Calculated properties

Within rSCAN, orthorhombic ordered Si0.5Sn0.5 (Fmmm, orthorhombic) is found to have a lowest optical phonon at the zone centre (negative if imaginary) of 73.48 cm⁻¹.
Within DFT-PBEsol, Sc3InGaN5 (I4mm) (-1% uniaxial strain along [001]) is found to have a volume of 11 Å³/atom.
monoclinic ordered Sn0.25Ge0.75O2 (C2/m, monoclinic) (biaxially strained by +1% in the (001) plane, cell otherwise fixed) was studied in DFT-PBE, where its mean distance to the nearest neighbour equals 1.937 Å, its shortest distance from O to its first shell of neighbours equals 1.910 Å and its longest distance from O to its first shell of neighbours equals 2.093 Å.
orthorhombic AuCuSn8 (C222, orthorhombic) was studied in MACE-MPA-0 (machine-learned potential), where its volume equals 25 Å³/atom.
rhombohedral AlGa2LuS6 (R3, rhombohedral) was studied in WC, where its hole mass (harmonic mean over directions) equals 1.070 m_e.
hexagonal Pd5Sr (P6/mmm, hexagonal) was studied in MACE-MPA-0 (machine-learned potential), where its volume equals 19 Å³/atom. Experiment gives Pd5Sr (P6/mmm) a volume of 18.66 Å³/atom (diffraction).
Within DFT-PBE, tetragonal ordered Hf0.75Zr0.25O2 (P-42m, tetragonal) (biaxially strained by +2.4% in the (001) plane, cell otherwise fixed) is found to have a calculated band gap of 4.1 eV.
hexagonal K6S4Zn (P6_3mc, hexagonal) (uniaxial strain ∥ [11-20]: -1.5%) was studied in DFT-PBE, where its volume equals 30 Å³/atom.
Within PBE+U, monoclinic ordered Mg0.5Zn0.5Fe5O8 (Cm, monoclinic) is found to have a volume of 11 Å³/atom.
Within DFT (LDA), cubic AsF6KRb2 (Fm-3m, cubic) (shear strain of +0.75% between the [001] and [110] directions) (remark: doubtful) is found to have a hole mass (harmonic mean over directions) of 1.862 m_e.
Within DFT-PBEsol, trigonal ordered Cd0.5Zn0.5S0.5Se0.5 (P3m1, trigonal) (at the lattice parameters of HgZnSSe) (remark: without LO-TO splitting) is found to have a top optical phonon of 271 cm-1.
Within DFT-PBE, orthorhombic Fe4Sc3Si4 (Immm, orthorhombic) is found to have a largest spin moment on one atom of 1.620 μB.
Within PBE0@PBE, Li3AlAs2Mo2O14 (P-1) is found to have a calculated smallest direct gap of 5.460 eV.
monoclinic C5GeSi5Sn (Cm, monoclinic) was studied in DFT-PBEsol, where its lattice constant a equals 5.664 Å, its lattice constant b equals 9.957 Å, its lattice constant c equals 5.712 Å, its density equals 4.289 g/cm³, its mean distance to the nearest neighbour equals 1.954 Å and its β of the conventional cell equals 109.6 °.
monoclinic AlGa4TaTi4 (C2/m, monoclinic) (uniaxial strain ∥ [001]: -1%) was studied in DFT-PBE, where its longest distance from Ti to its first shell of neighbours equals 2.864 Å and its mean transverse strain equals 0.309 %.
tetragonal Li2MgNb2O7 (I4/mmm, tetragonal) was studied in DFT (LDA), where its calculated smallest direct gap equals 1.962 eV.
hexagonal Lu2O3 ((0001) biaxial strain, ε = -1.5%) was studied in LAK, where its energy relative to the unstrained cell equals 6.174 meV/atom and its mean in-plane stress, positive in tension equals -5.167 GPa.
rhombohedral AgAuIn6 (R-3m, rhombohedral) was studied in PET-OMat-S (machine-learned potential), where its volume equals 27 Å³/atom.
Within PBEsol+D3(BJ), rhombohedral InSbSe3 (R3m, rhombohedral) is found to have an energy of formation of -0.4 eV/atom.
Within RPBE, antiperovskite Co3InN (uniaxial strain ∥ [111]: +1%) is found to have a volume of 12 Å³/atom.
Within PET-MAD-S 1.6 (machine-learned potential), WMo (Imma) (+2.4% uniaxial strain along [010], other dimensions held) is found to have an energy relative to the unstrained cell of 10.06 meV/atom and a uniaxial stress, positive in tension of 8.315 GPa.
Within DFT-PBEsol, trigonal Au3CsO2 (P-3m1, trigonal) is found to have a hole mass (harmonic mean over directions) of 0.637 m_e.
monoclinic BLiO2 (P2_1/c, monoclinic) (uniaxial strain ∥ [001]: -2.25%) was studied in CHGNet 0.3.0 (machine-learned potential) (remark: doubtful: it relaxed to a cell whose proportions differ from the given one's by over 8%), where its energy relative to the unstrained cell equals 0.355 meV/atom and its uniaxial stress, positive in tension equals -0.558 GPa.
Within PET-OMat-S (machine-learned potential), orthorhombic CrN4Nb2W (Amm2, orthorhombic) (biaxially strained by +2% in the (001) plane, cell otherwise fixed) is found to have an energy relative to the unstrained cell of 18.43 meV/atom and a mean in-plane stress, positive in tension of 13.65 GPa.
hexagonal close-packed Ru ((10-10) biaxial strain, ε = -1.5%) was studied in DFT-PBEsol (remark: without LO-TO splitting), where its top optical phonon equals 296 cm-1.
tetragonal CaFeO2 (P4/mmm, tetragonal) was studied in DFT-PBE, where its net moment equals 0.7 μB/atom.
hexagonal CaMg14Nb (P-6m2, hexagonal) ((0001) biaxial strain, ε = -1.6%) was studied in r²SCAN+D3(BJ), where its volume equals 22 Å³/atom.
Within MACE-MPA-0 (machine-learned potential), rhombohedral B2O6PbV (R-3, rhombohedral) is found to have a volume of 12 Å³/atom.
orthorhombic ClCsO3 (Pnma, orthorhombic) ((001) biaxial strain, ε = +3.6%) was studied in DFT-PBEsol, where its calculated smallest direct gap equals 5.563 eV.
Within DFT-PBEsol, rhombohedral ordered YIn0.5Ga0.5O3 (R3, rhombohedral) is found to have a density of 5.983 g/cm³, a mean distance to the nearest neighbour of 2.077 Å, a lattice constant a of 5.494 Å, a lattice constant c of 14.60 Å and a mean distance from the Y site to its 6 nearest neighbours of 2.262 Å.
Within rVV10, Zr2SnMoS8 (P2/m) is found to have a volume of 23 Å³/atom.
Within DFT-r2SCAN, tetragonal Cd2HgSSe2 (I-4m2, tetragonal) is found to have a lowest optical phonon at the zone centre (negative if imaginary) of 22.95 cm⁻¹.